[DFT (r2SCAN)] Cu2B2STeSe2 in C2: atomic volume = 17.2 Å³ per atom
[DFT-PBEsol] Rb2TiCl4Br2 in I4/m, cell parameters taken from Rb2ZrCl4Br2: calculated Eg = 1.87 eV
[DFT (LDA)] CsCl-type iron monosilicide, (110) in-plane biaxial strain of -1% (remark: without LO-TO splitting): highest optical phonon frequency at Γ = 365 cm^-1 [experiment: unstrained FeSi (cubic B20, P213): highest zone-centre phonon 436 cm⁻¹ (Raman scattering)]
[SevenNet-l3i5 (machine-learned potential)] Y3PS2 in Immm: incompressibility = 88 GPa